## HfSnO₄ (P2/c), temperature: 300
DFT-r2SCAN results
κph ∥ c (300 K, BTE, r2SCAN): 18.43 W m⁻¹ K⁻¹

## AlSi2ON3 (P21/m), temperature: 300, grain: 20
DFT-r2SCAN results
κph ∥ c (300 K, BTE, r2SCAN): 80.81 W m⁻¹ K⁻¹

## chalcopyrite BeSnP₂, temperature: 300
DFT-r2SCAN results
κph ∥ c (300 K, BTE, r2SCAN): 33.18 W m⁻¹ K⁻¹
κL(isotopically pure)/κL(natural) − 1 (r2SCAN, 300 K): 18.4 %

## Be₂SiS₄ (P4̄2m), temperature: 300
r²SCAN+rVV10 results
κph ∥ c (300 K, BTE, r2SCAN): 14.55 W m⁻¹ K⁻¹

## ordered Mg₀.₂₅Cd₀.₇₅Sb₂ (C222), temperature: 300
r²SCAN+rVV10 results
κph ∥ c (300 K, BTE, r2SCAN): 1.91 W m⁻¹ K⁻¹

## CsDySb₂Te₅ (Pnma), temperature: 300
r²SCAN+rVV10 results
κph ∥ c (300 K, BTE, r2SCAN): 0.41 W m⁻¹ K⁻¹

## cubic cadmium selenide (F4̄3m), temperature: 300
r²SCAN+rVV10 results
κph ∥ c (300 K, BTE, r2SCAN): 7.12 W m⁻¹ K⁻¹
experiment: CdSe (hexagonal, P63mc): thermal conductivity 6.9 W/(m K) (single crystal, along c)

## Ba₂AlTaO₆ (barium aluminum tantalate) (Fm3̄m), temperature: 300
DFT-r2SCAN results
κph ∥ c (300 K, BTE, r2SCAN): 8.93 W m⁻¹ K⁻¹

## RbSr₁₀SnSb₉ (Iba2), temperature: 300
r²SCAN+rVV10 results
κph ∥ c (300 K, BTE, r2SCAN): 0.42 W m⁻¹ K⁻¹

## Ag₂ZnGeS₄ (P4̄2m), temperature: 300
DFT-r2SCAN results
κph ∥ c (300 K, BTE, r2SCAN): 0.70 W m⁻¹ K⁻¹

## In₅Ga₂N₇ (P3₁), temperature: 300
DFT-r2SCAN results
κph ∥ c (300 K, BTE, r2SCAN): 39.11 W m⁻¹ K⁻¹

## alpha-LiAlO2 (R-3m), temperature: 300
DFT-r2SCAN results
κph ∥ c (300 K, BTE, r2SCAN): 10.85 W m⁻¹ K⁻¹
experiment: LiAlO2 (P41212): thermal conductivity 13.5 W/(m K) (300 K, experimental value quoted from Ortiz et al.)

## CuZnAuSiTe4 (I-4), temperature: 300
DFT-r2SCAN results
κph ∥ c (300 K, BTE, r2SCAN): 1.19 W m⁻¹ K⁻¹

## CsSiAsTe (P6₃mc), temperature: 300
DFT-r2SCAN results
κph ∥ c (300 K, BTE, r2SCAN): 1.84 W m⁻¹ K⁻¹

## ordered LaGa₀.₅Al₀.₅O₃ (R3̄), temperature: 300
DFT-r2SCAN results
κph ∥ c (300 K, BTE, r2SCAN): 5.62 W m⁻¹ K⁻¹

## Sr₃TeO₆ (strontium orthotellurate) (I4₁/a), temperature: 300
DFT-r2SCAN results
κph ∥ c (300 K, BTE, r2SCAN): 0.66 W m⁻¹ K⁻¹